Calculated properties

crystal  symmetry  case  functional  remark  result  experiment
Ti₂Ga  Cmcm  Mo(Ti) defect (next to 4 Ga and 8 Ti), 1 in 24  PBEsol  -  ΔE_sub -0.05 eV  -
nickel(II) tungstate(010) slab  P2/c  5.6 Å film  GW (G0W0 from r²SCAN)  not the ground state  calculated bandgap 5.19 eV  NiWO4 (P2/c): optical gap = 3.0 eV (from a Tauc plot that assumes an indirect gap, at room temperature, by optical absorption, on a platelet of compacted powder)
Ti₂TaMn(110) slab  P4/mmm  12.6 Å film  HSE06  -  vacuum work function 4.47 eV  -
MgBe₂S₃(010) slab  Cc  5.5 Å film  LAK  doubtful: it includes the strain energy of another functional's geometry  E_surf 0.69 J/m2  -
Zr6CI12  R-3  neutral I vacancy (2-fold site), 38-atom cell, from the pure elements  r2SCAN  -  formation energy 2.99 eV  -
Ti₄N₂PSb  P6̄m2  Ti(Sb)⁰ defect, 32-atom cell  LAK  -  mean density of states in a window of roughly ±0.4 eV centred on EF 0.527 states/eV per atom  -
Cs₂CuAs  Cmcm  -  MS-PBEl  -  formation enthalpy -0.28 eV per atom  -
KNbO3  Amm2  Ba substituting for K, 1 in 6  BLYP  doubtful: it includes the strain energy of another functional's geometry  ΔE_sub -2.03 eV  -
TiMoS₂Se₂  P3m1  Fᵢ⁰ defect, 24-atom cell  r²SCAN+D3(BJ)  doubtful: the cell, or its vacuum, may be too small for this result  maximum atomic displacement in the host lattice 0.749 Å  -
LiSn₃BiTe₅  R3m  -  PBEsol  -  elastic tensor component C33 52.71 GPa; elastic tensor component C44 25.16 GPa; VRH Poisson's ratio 0.265; vL (polycrystal) 3.164 km s⁻¹; transverse wave speed cT in a polycrystalline solid 1.789 km s⁻¹; Debye temperature from elastic wave velocities 190.0 K  -
Co₂PtNi  I4/mmm  -  PBEsol  -  vL (polycrystal) 5.481 km s⁻¹; transverse wave speed cT in a polycrystalline solid 2.950 km s⁻¹; Debye temperature from elastic wave velocities 431.8 K  -
AgS₂  Pa3̄  -  r2SCAN  -  mean density of states in a window of roughly ±0.4 eV centred on EF 0.460 states/eV per atom  -